DFT results

According to LDA, tetragonal BaTiO3 (P4mm) has a volume of 12.4 Å³/atom. In the lab, it shows a volume of 12.86 Å³/atom (diffraction). According to PET-OMAD-S (machine-learned potential), a sheet of PtSe2 (-0.5% uniaxial strain in its plane, at right angles to a shortest lattice vector) has an energy relative to the unstrained cell of 0.146 meV/atom and a uniaxial stress, positive in tension of -0.246 N/m.